According to DFT-PBEsol, Rb2NaInF6 (space group I4/m) (+3.6% biaxial strain in the (110) plane) has a ΔE vs. the undeformed cell of 9.079 meV atom⁻¹ and a ⟨σ_∥⟩ (tension positive) of 2.209 GPa.

According to DFT-PBEsol, Ga2AlBSb4 (space group I-42m) (remark: doubtful) has an ε(0) of 16.8.

At the PET-OMAD-S+D3(BJ) (machine-learned potential) level, Bi3SbS4Te2 (space group Cm) shows an arithmetic mean of the Voigt and Reuss shear moduli of 23.41 GPa, a polycrystalline Young's modulus (Hill) of 60.35 GPa, a max. Γ phonon freq. (computed cell) of 247.2 cm-1 and a Poisson's ratio (Voigt–Reuss–Hill average) of 0.289.

At the DFT-PBEsol level, AgSeO3 (space group P2_1/m) (remark: doubtful) shows a hole effective mass (harmonic mean over directions) of 2.870 m0.

According to DFT-r2SCAN, TiFe2Co2Au (space group Imm2) (+2% biaxial strain in the (001) plane, other dimensions held) (remark: doubtful) has a computed energy gap of 0.00 eV.

According to DFT-HSE06, Ca4PtPd (space group C2/m) has an E_f of -0.55 eV/atom.

According to DFT-r2SCAN, KMg2BO3Cl2 (space group R32) has an effective mass of electrons of 0.52 m0.

At the DFT-r2SCAN level, Cd3Hg3Se2TeS3 (space group Cm) shows a mixing enthalpy with respect to Cm Cd3Hg3Se2Te4 and Cm Cd3Hg3Se2S4 of 17.88 meV atom⁻¹.

At the HSE06+D3 level, nitrogen dioxide (space group P-1) (at 8 GPa) shows a computed lowest direct bandgap of 3.749 eV.

Experimentally, CaO (Fm-3m) has a volume of 13.97 Å³/atom (293 K, diffraction). At the MS1 level, rock-salt quicklime shows a volume of 14.2 Å³ per atom.

According to BEEF-vdW, SrPt2Cd3 (space group P6/mmm) has an average DOS within approximately ±0.2 eV of the Fermi level of 0.410 states/eV per atom, an arithmetic mean of the Voigt and Reuss shear moduli of 26.47 GPa, a polycrystalline Young's modulus (Hill) of 70.12 GPa, an elastic stiffness coefficient c11 of 85.04 GPa, an elastic stiffness coefficient c12 of 41.31 GPa and an elastic stiffness coefficient c13 of 59.76 GPa.

When TaSe2 (R3m) at ambient pressure is measured, the band gap is 0 eV (a metal, no gap). According to HSE06+D3(BJ), 3R-tantalum diselenide (space group R3m) (at 4 GPa) has a computed energy gap of 0.00 eV.

According to DFT-r2SCAN, AlRhF6 (space group R-3) (-3% uniaxial strain along [1-100]) (remark: without LO-TO splitting) has a highest-frequency Γ mode without LO–TO splitting of 657 cm-1.

According to r2SCAN+D3(BJ), LiVF6 (space group C2/m) has a volume of 12.3 Å³ per atom.

At the GW (G₀W₀@HSE06) level, Na2LiSb (space group F-43m) shows a computed lowest direct bandgap of 2.123 eV.

At the DFT-PBEsol level, SrCuSF (space group P4/nmm) shows an E_f of -2.13 eV/atom.

At the r2SCAN-L level, Ga3Al2AsSb4 (space group Imm2) shows a computed lowest direct bandgap of 0.545 eV.

According to r2SCAN+D3(BJ)-ATM+SOC, LaPtIn3 (space group I4mm) (+2% biaxial strain in the (001) plane, other dimensions held) has an average DOS within approximately ±0.2 eV of the Fermi level of 0.470 states/eV per atom, a ΔE vs. the undeformed cell of 9.205 meV atom⁻¹ and a ⟨σ_∥⟩ (tension positive) of 2.863 GPa.

At the MACE-MPA-0 (machine-learned potential) level, In4Al3As2Sb5 (space group R3m) shows an elastic stiffness coefficient c44 of 17.06 GPa, a Poisson's ratio (Voigt–Reuss–Hill average) of 0.309, an empirical Vickers hardness estimate of 3.029 GPa, a v_L (polycrystal) of 3.845 km s⁻¹, an isotropic aggregate V_S of 2.023 km s⁻¹ and a Debye temperature Θ_D from the average sound velocity of 213.4 K.

Measurements on TaIrGe (cubic half-Heusler (LiAlSi-type), F-43m) find a band gap of 1.64 eV (ceramic, 300 K, UV-vis diffuse reflectance). At the DFT-HSE06 level, TaIrGe (space group P-6m2) shows a computed energy gap of 0.00 eV.

According to DFT-HSE06, Rb2TeBr3Cl3 (space group Cm) has a computed energy gap of 3.03 eV.

According to SevenNet-l3i5+D3(BJ) (machine-learned potential), Rb2In2As2O (space group C2/m) has an incompressibility of 23 GPa.

At the DFT-r2SCAN level, 8H-zinc sulphide (-3.6% biaxial strain in the (10-10) plane, other dimensions held) shows a lowest zone-centre optic mode frequency (negative when imaginary) of 31.45 cm-1.

According to DFT-PBEsol, PZO (space group R-3) (remark: without LO-TO splitting) has a highest-frequency Γ mode without LO–TO splitting of 631 cm-1.